crystal & space group & case & theory & remark & result & expt. \\
\hline
Pb3ZrHfTiO9 & Pm & - & HSE & doubtful: it includes the strain energy of another functional's geometry & enthalpy of mixing ΔH$_{mix}$ from the Pm end members Pb$_3$ZrTi$_2$O$_9$ and Pb$_3$ZrHf$_2$O$_9$ 3.071 meV/atom & - \\
monoclinic MgCd$_2$SeTe$_2$(010) surface & Cm, No. 8 & 11.2 Å film & r²SCAN & - & ionisation energy 5.87 eV & - \\
rhombohedral YBiI$_6$ & R3, No. 146 & 2D form, 2 layers & HSE06@PBE & - & calculated energy band gap 3.86 eV & - \\
orthorhombic HfMo$_2$Si$_6$ & C222, No. 21 & - & r²SCAN & - & calculated energy band gap 0.00 eV & - \\
ZrPtS2Se2 & P3m1 & Y substituting for Zr, 1 in 4 & rev-vdW-DF2 & - & energy of substitution -0.14 eV & - \\
orthorhombic VWCo$_2$Si$_2$(010) surface & Pmc2$_1$, No. 26 & 13.6 Å film & GGA-PBEsol & - & mean nearest-neighbor separation 2.318 Å; slab thickness between the outermost nuclei 12.32 Å; minimum interatomic distance 2.200 Å & - \\
alpha-argentic fluoride & - & 2D form, 1 layer & DFT-LDA & - & DOS within ~0.2 eV of E$_F$ 0.853 states/eV per atom & - \\
rhombohedral Li$_2$TaNbO$_6$ & R$\bar{3}$, No. 148 & - & WC & - & hole effective mass m$_h$* harmonically averaged over directions 1.797 mₑ & - \\
chalcopyrite CGSe(110) surface & - & 5.9 Å film & GGA-PBEsol & - & conduction band minimum below the vacuum level 4.76 eV & CuGaSe2 (I-42d): electron affinity = 4 eV \\
rhombohedral Bi$_2$Te$_2$Se & R$\bar{3}$m, No. 166 & 2D form, 1 layer & PBE0@PBE & - & calculated energy band gap 1.96 eV & bulk Bi2Te2Se (R-3m): band gap = 0.3 eV \\
BaMgGe & P4/nmm & (100) surface, 6.9 Å film & GGA-PBEsol & - & DOS within ~0.2 eV of E$_F$ 0.521 states/eV per atom & - \\
B1 hafnium(IV) carbide(001) surface & - & 16.3 Å film & GGA-PBE & - & DOS within ~0.2 eV of E$_F$ 0.124 states/eV per atom & - \\
trigonal TaMoN$_2$ & P3m1, No. 156 & point defect Nb$_{\mathrm{Mo}}$ (site 2 of 2), 1 in 8 & GGA-PBE & - & DOS within ~0.4 eV of E$_F$ 0.304 states/eV per atom & - \\
Hf2ZrC3 & P-3m1 & neutral Zr vacancy, 24-atom cell, from the pure elements & optB88-vdW & doubtful: it includes the strain energy of another functional's geometry & energy of formation 9.34 eV & - \\
orthorhombic In$_3$P$_2$Sb(100) surface & Imm2, No. 44 & 8.7 Å film & HSE & - & calculated energy band gap 1.71 eV & - \\
alpha-GeSe & Pnma & sheet, 2 layers & DFT-LDA & - & ionisation energy 4.84 eV & GeSe (orthorhombic layered, Pnma): ionisation energy = 5.48 eV (XPS) \\